First-principles data

Task: estimate the HSE result for tetragonal In2SnSe (indium tin selenide) (space group I-42d, #122).
Answer: computed bandgap 0.13 eV

Q: What does r²SCAN give for triclinic Ga2Nb11O18 (gallium niobium oxide) (space group P-1, #2)?
A: The computed bandgap is 0.26 eV.

Q: What does r2SCAN+rVV10 give for RbYMnTe3 (space group Cmcm)?
A: The computed bandgap is 1.74 eV.

Q: What does HSE give for orthorhombic LiBa3Cu2Se2SF3 (space group Pmmn, #59)?
A: The computed bandgap is 3.00 eV.

Q: What does r²SCAN give for rhombohedral Rh3Se8 (rhodium selenide) (space group R-3, #148)?
A: The computed bandgap is 0.00 eV.

Q: What does DD-RSH-CAM with spin-orbit coupling give for tetragonal BeGa2Si2O8 (space group I4_1/acd, #142)?
A: The computed bandgap is 8.27 eV.

Task: estimate the r²SCAN result for LaNi2 (space group P6/mmm).
Answer: computed bandgap 0.00 eV
Experiment gives LaNi2 (phase not stated) a band gap of 0 eV (a metal, no gap).

Task: estimate the HSE result for tetragonal ZnCl2 (zinc chloride) (space group P4_2/nmc, #137).
Answer: computed bandgap 5.40 eV

Q: What does DD-r2SCANH with spin-orbit coupling give for tetragonal Ba9Hg2Se9 (barium mercury selenide) (space group I4/mmm, #139)?
A: The computed bandgap is 1.30 eV.

Q: What does HSE give for rhombohedral ScRhO3 (scandium rhodium oxide) (space group R3c, #161)?
A: The computed bandgap is 3.07 eV.

Q: What does HSE give for tetragonal Ca11CdO12 (calcium cadmium oxide) (space group P4/mmm, #123)?
A: The computed bandgap is 3.84 eV.

Q: What does HSE give for orthorhombic Cs2PbO3 (cesium lead oxide) (space group Cmcm, #63)?
A: The computed bandgap is 2.92 eV.

Task: estimate the HSE result for monoclinic Ta2VSe2S4 (space group Cm, #8).
Answer: computed bandgap 1.02 eV

Task: estimate the HSE result for ordered spinel Li2NiMn3O8.
Answer: computed bandgap 3.11 eV

Task: estimate the HSE result for Mg2SiTe4 (space group I-4).
Answer: computed bandgap 2.13 eV

Task: estimate the r²SCAN result for monoclinic Hf15Ti47CuSi (hafnium titanium copper silicide) (space group Pm, #6).
Answer: computed bandgap 0.00 eV

Q: What does HSE give for LaAsO4 (space group I41/a)?
A: The computed bandgap is 6.26 eV.

Task: estimate the r²SCAN result for Ti6TaRu7 (space group R-3).
Answer: computed bandgap 0.00 eV

Q: What does HSE give for cubic In2SiF6 (space group Fm-3m, #225)?
A: The computed bandgap is 4.69 eV.

Q: What does r²SCAN give for orthorhombic K2ZnTe2 (potassium zinc telluride) (space group Ibam, #72)?
A: The computed bandgap is 2.39 eV.
Measurements on K2ZnTe2 (Ibam) find a band gap of 3.0 eV (powder, optical).

Task: estimate the r2SCAN+U result for orthorhombic MnIn2O4 (manganese indium oxide) (space group Imma, #74).
Answer: computed bandgap 0.00 eV

Task: estimate the HSE result for orthorhombic intermetallic LiRh5In6 (space group Pmmn, #59).
Answer: computed bandgap 0.00 eV

Q: What does HSE give for orthorhombic BaLaSiO3N (space group Pnma, #62)?
A: The computed bandgap is 4.20 eV.

Task: estimate the HSE result for trigonal PtMo2O8 (platinum molybdenum oxide) (space group P-3, #147).
Answer: computed bandgap 3.51 eV